We ran DFT-HSE06 on CsAlSb4 [Pnma] and found that its calculated direct gap Eg^dir is 0.90 eV.
We ran DFT-HSE06 on γ-glycine (Gly) and found that its calculated direct gap Eg^dir is 6.93 eV. In experiments on it, the optical gap is 4.86 eV (UV-vis transmission).
We ran HSE06+D3 on ThS2 [P-3m1] and found that its calculated direct gap Eg^dir is 3.73 eV, its calculated electronic band gap Eg with SOC included is 3.58 eV, its density ρ is 5.84 g/cm3 and its energy relative to competing phases is 281 meV/atom. When ThS2 (Pnma) is measured, the density is 7.3 g/cm³ (pycnometry).
When RbBiF4 [Pnma] is calculated with DFT-HSE06, the calculated direct gap Eg^dir is 6.38 eV.
When GeSi7 [P-43m] is calculated with DFT-HSE06, the calculated direct gap Eg^dir is 0.96 eV.
We ran HSE06+D3 on orthorhombic YF3 [Pnma] and found that its calculated direct gap Eg^dir is 10.33 eV, its density ρ is 5.13 g/cm3 and its energy relative to competing phases is -1076 meV/atom. In experiments on it, the density is 5.07 g/cm³.
When LiGe3N4 [Imm2] is calculated with DFT-HSE06, the calculated direct gap Eg^dir is 4.30 eV.
We ran DFT-HSE06 on tetragonal CaSnTe2 (calcium tin telluride) [P4/nmm, no. 129] and found that its calculated direct gap Eg^dir is 0.91 eV and its calculated electronic band gap Eg with SOC included is 0.74 eV.